Simulation summary

Calculations on Ca3WO6 (tricalcium tungstate) (space group P2_1/c) (sheared by +1.5% between the [100] and [010] axes) with r²SCAN yield a static permittivity of 24.2. Experimentally, unstrained Ca3WO6 (P21/c) has a static permittivity of 15.3 (polycrystal, microwave dielectric measurement).

Calculations on InTeS (space group Cmcm) with GGA-PBEsol yield a volume of 25.6 Å³ per atom.

With r²SCAN, we obtain for ScGe2 (space group Cmcm) (-1% biaxial strain in the (001) plane) a volume of 18.1 Å³ per atom.

With DFT-LDA, we obtain for CsAgHfF6 (space group P312) a volume of 19.4 Å³ per atom.